Calculated properties

formula & symmetry & system & experimental value & functional & calculated band gap [eV] \\
\hline
AlBP$_2$ & P$\bar{4}$m2, no. 115 & - & - & HSE06@PBE & 1.4 \\
intermetallic AuCu$_2$In & P3m1, no. 156 & fixed AuAg$_2$In cell & - & DFT-PBE & 0.0 \\
Rb3TaO8 & I-42m & - & - & HSE06@PBE & 5.6 \\
intermetallic TaW & P4/mmm, no. 123 & superlattice, 3/3 stacking & - & DFT (LDA) & 0.0 \\
HfZn3 & I4/mmm & on the lattice of HfAl3 & - & DFT (LDA) & 0.0 \\
Ti$_2$CN & P$\bar{6}$m2, no. 187 & - & - & DFT-PBEsol & 0.0 \\
wurtzite CuI & P63mc & - & CuI (F-43m): band gap = 2.95 eV (298 K) & GFN1-xTB (tight binding) & 2.7 \\
BPS$_4$ & I$\bar{4}$, no. 82 & - & BPS4 (alloy, Ibam): band gap = 3.3 eV (UV-vis-NIR spectroscopy) & PBE0@PBE & 4.0 \\
indium aluminum phosphide (InAlP$_2$) & P$\bar{4}$m2, no. 115 & uniaxial strain ε = -1.6% along [110] & Al0.5In0.5P (alloy, F-43m): smallest direct gap = 2.61 eV (film, 6e+17 carriers per cm³, p-type cladding layer in laser structure, photoreflectance) & WC & 1.4 \\
zinc-blende BeSe & F-43m & at 8 GPa & BeSe (adamantine, F-43m) at ambient pressure: band gap = 4.3 eV (300 K) & DFT (LDA) & 2.2 \\
hexagonal graphite (C) & - & at 4 GPa & C (graphite, P63/mmc) at ambient pressure: band gap = 0.0 eV (0 K) & HSEsol & 0.0 \\
CaMg2Bi2 & P-3m1 & at 1 GPa & - & GW (G₀W₀@PBEsol) & 1.1 \\